Calculated properties

Calculations on Li7TaO6 [R3] (-2.4% uniaxial strain along [0001]) with r2SCAN yield a volume of 9.1 Å³ per atom.

With OFR2, we obtain for ordered Ba0.5Sr0.5Ca2LaNi [I4/mmm, tetragonal] a volume of 35.6 Å³ per atom.

With r2SCAN+rVV10, we obtain for Pb3Cd2S2Se3 [R3m, rhombohedral] a volume of 25.2 Å³ per atom.

With r2SCAN, we obtain for Nb4Mn [I4/m] a volume of 16.5 Å³ per atom.

With r2SCAN, we obtain for WCr2 [Fd-3m, cubic] a volume of 12.9 Å³ per atom.

With SevenNet-l3i5 (machine-learned potential), we obtain for TaV2 [I4/mmm, tetragonal] a volume of 14.9 Å³ per atom. As measured, TaV2 (Fd-3m) has a volume of 15.29 Å³/atom (diffraction).

With BEEF-vdW, we obtain for cadmoselite (CdSe) ((10-10) in-plane biaxial strain of +1%) a volume of 30.9 Å³ per atom. Experimentally, unstrained CdSe (P63mc) has a volume of 28.05 Å³/atom (diffraction).

With HSE12+SOC, we obtain for CaRuAl2 [P4/mmm, tetragonal] a volume of 18.0 Å³ per atom.

With PET-MAD-S 1.6 (machine-learned potential), we obtain for CdSrBiAsO6 [R3] a volume of 13.1 Å³ per atom.

With PBEsol+D3(BJ), we obtain for Ba3Cd3SbAs2H3 [R3, rhombohedral] a volume of 21.9 Å³ per atom.

With r2SCAN, we obtain for K2Li2PtO4 [C2/m, monoclinic] (uniaxial strain ε = -0.5% along [001]) a volume of 12.0 Å³ per atom.

With SG4, we obtain for Sb4AlNAs4 [I-4] a volume of 23.0 Å³ per atom.

Calculations on Cd5MgSe4Te2 [P3m1, trigonal] with PET-OMat-S (machine-learned potential) yield a volume of 31.5 Å³ per atom.

Calculations on Ta3W2Ti [P3m1, trigonal] with r2SCAN yield a volume of 17.0 Å³ per atom.

Calculations on Ag2HgGeS4 [I-42m] with HSE06 yield a volume of 23.3 Å³ per atom.

With r2SCAN+rVV10, we obtain for Hg3ZnS3Te [Pm] a volume of 26.0 Å³ per atom.